NbMoSSe3 [P3m1], neutral Nb vacancy, 24-atom cell, from the pure elements by PBE+D3(BJ) -> defect formation energy 4.14 eV
CoFe2Ni3O8 [R-3m, no. 166] by rSCAN -> largest on-site spin moment 3.971 Bohr magnetons
orthorhombic ZnSiN2 [Pna21], (100) surface, 13.2 Å film by DFT-PBE -> mean nearest-neighbour distance 1.786 Å, slab thickness d between the centres of the outermost atoms 11.71 Å, minimum interatomic distance 1.650 Å
Na2O2Pt [Immm, no. 71], (010)-oriented surface, 7.0 Å thick film by DFT-PBE -> surface energy 0.69 J/m^2
AlClH6O4 [C2/c, no. 15], selenium-for-chlorine substitution, substituted fraction x = 1/4 by DFT-PBEsol -> total spin moment per cell 1 Bohr magnetons, largest on-site spin moment 0.511 Bohr magnetons
GeSiO4 [P21], neutral Ge vacancy, 24-atom cell by PBE+D3 -> total spin moment per cell 3.999 Bohr magnetons, largest on-site spin moment 0.787 Bohr magnetons
NbO (niobium monoxide) [Pm-3m, no. 221], (110)-oriented surface, 6.9 Å thick film by DFT-PBEsol -> workfunction 3.13 eV
chalcopyrite copper aluminum ditelluride, (110)-oriented surface, 6.4 Å thick film by DFT-PBE -> ionization potential (IP) 4.88 eV
ordered MgAl0.5In0.5 [P2/m, no. 10] by DFT-PBEsol -> DOS within ~0.4 eV of E_F 0.407 states/eV per atom
O8Ti3W [Cmmm, no. 65], tantalum-for-titanium substitution (site 1 of 2), substituted fraction x = 1/6 by DFT-PBEsol -> unit-cell edge length a 6.579 Å, cell length b 6.740 Å, c-axis length 5.846 Å, mean dopant-site bond length (CN = 6) 2.000 Å, change in average atomic volume 1.660 %
AsB5N2P2 [Cm, no. 8], neutral arsenic vacancy, 40-atom supercell by PBE+D3(BJ) -> total spin moment per cell 1 Bohr magnetons, largest on-site spin moment 0.666 Bohr magnetons
ordered MgS0.75Te0.25 [P3m1, no. 156], antimony-for-tellurium substitution, substituted fraction x = 1/4 by DFT-PBEsol (remark: doubtful: the moment doesn't fit the electron count, so bands are partly filled on this k-mesh) -> total spin moment per cell 0.558 Bohr magnetons, largest on-site spin moment 0.142 Bohr magnetons
TiO2 [Pnma], F substituting for O (3-fold site), 6.25% F by DFT-PBEsol -> unit-cell edge length a 5.970 Å, cell length b 3.806 Å, c-axis length 8.855 Å, mean dopant-site bond length (CN = 3) 2.069 Å, change in average atomic volume 2.003 %
TaNbAsP [Imm2], (100) surface, 5.1 Å film by DFT-PBE -> DOS within ~0.2 eV of E_F 0.818 states/eV per atom
ordered In0.5Sc0.5N [P3m1, no. 156], neutral indium self-interstitial, -1% biaxial (0001) strain, 36-atom supercell, elemental reference states by DFT-PBEsol -> defect formation energy 5.36 eV
GeSb2Se4, two-dimensional crystal by DFT-r2SCAN (remark: doubtful) -> ionization potential (IP) 4.92 eV
MoSeS (molybdenum sulfide selenide) [C2/m, no. 12], two-dimensional crystal, 1 layer thick by PBE+D3(BJ) -> mean nearest-neighbour distance 2.442 Å, height difference Δz between the highest and lowest atoms 3.449 Å, unit-cell edge length a 3.215 Å, cell length b 5.556 Å
Pb8SSe6Te [P2/m, no. 10] by rev-vdW-DF2 (remark: doubtful: the gap is so narrow that the bands may be inverted) -> hole effective mass m_h* harmonically averaged over directions 0.119 mₑ
Al3BN4, two-dimensional crystal by DFT-PBEsol -> ionization potential (IP) 5.44 eV
MoPb2 [P6222], (0001) surface, 7.6 Å film by PW91 (remark: doubtful: it includes the strain energy of another functional's geometry) -> surface energy 0.07 J/m^2
ordered In0.5Ga0.5S [R3m, no. 160] by PET-OMAD-S+D3(BJ) (machine-learned potential) -> lowest zone-centre optic mode frequency (negative when imaginary) 41.88 cm^-1
TiS2 (titanium disulfide) [P-3m1, no. 164] by optB86b-vdW (remark: doubtful: the average over energy may be far from the value at the Fermi level itself, and can even change the other way) -> DOS within ~0.2 eV of E_F 0.187 states/eV per atom
C5NbTa2V2 [Immm, no. 71], (010)-oriented surface, 8.8 Å thick film by DFT-PBE -> workfunction 3.81 eV
monoclinic zirconia [P21/c, no. 14] by DFT-PBEsol -> unit-cell edge length a 5.131 Å, cell length b 5.215 Å, c-axis length 5.297 Å; vs measured: a = 5.145, b = 5.208 Å (monoclinic (baddeleyite), on the paper's own axes)
YCu [Pm-3m] by TPSS -> DOS within ~0.4 eV of E_F 0.752 states/eV per atom
NiTi2 [Fm-3m], (111) surface, 13.5 Å film by DFT-PBEsol (remark: doubtful: it includes the strain energy of another functional's geometry) -> surface energy 1.62 J/m^2
NaNbCl6 (sodium hexachloroniobate) [P21/c, no. 14], two-dimensional crystal, 1 layer thick by DFT (LDA) -> ionization potential (IP) 7.78 eV
Ge2Si [Imma], Bi substituting for Ge (next to 4 Ge), 1 in 20 by DFT-PBEsol -> unit-cell edge length a 3.985 Å, cell length b 3.984 Å, c-axis length 16.96 Å, mean dopant-site bond length (CN = 4) 2.701 Å, change in average atomic volume 2.327 %
Ca3CdMgO5 [Imm2, no. 44] by MACE-MPA-0 (machine-learned potential) -> maximum zone-centre vibrational frequency of the computational cell 529.6 cm^-1, ΔE_mix vs. Immm Mg4CdO5 and Immm Ca4CdO5 40.57 meV per atom
delta′-niobium nitride [P63/mmc, no. 194], (10-10)-oriented surface, 10.1 Å thick film by WC (remark: doubtful: it includes the strain energy of another functional's geometry) -> surface energy 2.35 J/m^2
zinc-blende GaN [F-43m], (110) surface, 9.7 Å film by PET-OMAD-S (machine-learned potential) -> surface energy 1.89 J/m^2
GeSSe [P3m1], neutral Se vacancy (site 1 of 2), 24-atom cell by DFT (LDA) -> DOS within ~0.4 eV of E_F 0.243 states/eV per atom